First-principles data

[r2SCAN+U] W3Tl2O12 [C2/c]: density = 8.32 g/cm³, energy above competing phases = 64 meV/atom
[r²SCAN] 3C-SiC(331) surface (remark: may be polar): surface energy = 3.7 J/m2; vs experimental value: SiC (phase not stated): mean surface energy = 2.8 J/m² (ceramic)
[r²SCAN] Li6Na2KSb3 [Immm]: density = 3.24 g/cm³, energy above competing phases = 31 meV/atom, cohesive energy = 2.34 eV/atom
[r²SCAN] Zn3Li2Na2S5 [R3m]: energy of formation = -1.2 eV/atom
[r2SCAN+rVV10] InAg3F6 [P2_1/c]: bulk modulus = 60 GPa
[r²SCAN] RhNiMg2Sb2 [P-4m2]: bulk modulus = 99 GPa
[r2SCAN+rVV10] Cu2SrGeSe4 [P3_121]: volume = 24 Å³/atom
[r²SCAN] CoFeB(110) surface [Ima2]: surface energy = 2.8 J/m2
[r²SCAN] Al4Si3O12 [P-1]: bulk modulus = 189 GPa
[r2SCAN+rVV10] Ga4La3ClF [R3m]: energy of formation = -1.6 eV/atom
[r²SCAN] GaRa3N3(0001) surface [P6_3/m]: surface energy = 0.4 J/m2
[r2SCAN+U] Mo2P2O7 [C2/c]: net moment = 0.0 μB/atom
[r2SCAN+rVV10] ZnLi2SiTeSe3 [Pmn2_1]: volume = 24 Å³/atom
[HSE] MgBa2O3 [Immm]: calculated least direct gap = 3.04 eV
[r²SCAN] scheelite NbLaO4: volume = 14 Å³/atom; vs experimental value: NbLaO4 (C2/c): volume = 13.85 Å³/atom (diffraction)
[r²SCAN] Ir2ScY [Fm-3m], neutral yttrium vacancy (V_Y): change of the net moment by a vacancy = 0.00 μB
[r²SCAN] Ti2BO(001) surface [I4_1/amd]: surface energy = 1.0 J/m2
[r2SCAN+rVV10] BiSe2 [P-3m1], (01-12) surface: surface energy = 0.2 J/m2
[r²SCAN] Nb4C5 [Pm]: net moment = 0.0 μB/atom
[r²SCAN] PaDyO4 [I4_1/amd]: energy of formation = -4.0 eV/atom
[r²SCAN] Na2AuAs [Cmcm]: energy of formation = -0.6 eV/atom
[r2SCAN+rVV10] ordered W1.5Mo1.5Te4(10-11) surface [R3]: surface energy = 0.5 J/m2
[r2SCAN+rVV10] ThMnBi25PbSe18S3(001) surface [P1]: adsorption energy of whole H2O in the try's functional = -0.71 eV
[r2SCAN+rVV10] Lu4C3 [I-43d]: energy of formation = -0.5 eV/atom